{"compound": "AlInO₃", "space_group": "P6₃/mmc, hexagonal", "system": "under biaxial strain of +1% in the (0001) plane, other dimensions fixed", "method": "PBE+D3(BJ)", "theoretical band-gap energy [eV]": 2.24}
{"compound": "PtVTe₄", "space_group": "P2/m, monoclinic", "method": "vdW-DF-cx", "theoretical band-gap energy [eV]": 0.00}
{"compound": "Al₃Ga₂InN₆", "space_group": "P3m1, trigonal", "system": "under biaxial strain of -2.4% in the (112̄0) plane, other dimensions fixed", "method": "PBEsol", "theoretical band-gap energy [eV]": 1.14}
{"compound": "2H-GaCuO₂", "space_group": "P6₃/mmc, hexagonal", "lab value": "GaCuO2 (delafossite): optical gap = 3.6 eV (direct absorption edge)", "method": "HSE06", "theoretical band-gap energy [eV]": 2.68}
{"compound": "YLuScAlO6", "space_group": "R3", "system": "on the lattice of LuInScAlO6", "method": "LDA", "theoretical band-gap energy [eV]": 4.34}
{"compound": "wurtzite MgO", "space_group": "P6₃mc, hexagonal", "system": "under biaxial strain of +2.25% in the (0001) plane, other dimensions fixed", "lab value": "unstrained MgO (Fm-3m): band gap = 7.77 eV (reflectance)", "method": "HSE03", "theoretical band-gap energy [eV]": 4.42}
{"compound": "rock-salt ZnO", "space_group": "Fm3̄m, cubic", "system": "(001)-plane biaxial strain: +0.8%", "lab value": "unstrained ZnO (P63mc): band gap = 3.37 eV (300 K)", "method": "GLLB-SC", "theoretical band-gap energy [eV]": 2.14}
{"compound": "AlCuAgPt", "space_group": "Pmmm, orthorhombic", "system": "+3.6% [001] uniaxial strain", "method": "PBEsol", "theoretical band-gap energy [eV]": 0.00}
{"compound": "Hf5CuSn3", "space_group": "P63/mcm", "system": "+2.4% uniaxial strain along [0001]", "method": "PBEsol", "theoretical band-gap energy [eV]": 0.00}
{"compound": "Sn₃HfO₈", "space_group": "P4̄m2, tetragonal", "system": "lattice parameters set to HfZr₃O₈ values", "method": "mBJ", "theoretical band-gap energy [eV]": 2.79}
{"compound": "ReWO₆", "space_group": "P4/mmm, tetragonal", "method": "vdW-DF-cx", "theoretical band-gap energy [eV]": 0.00}
{"compound": "MoW₂Si₆", "space_group": "C222, orthorhombic", "system": "under an applied pressure of 10 GPa", "method": "HSE06", "theoretical band-gap energy [eV]": 0.34}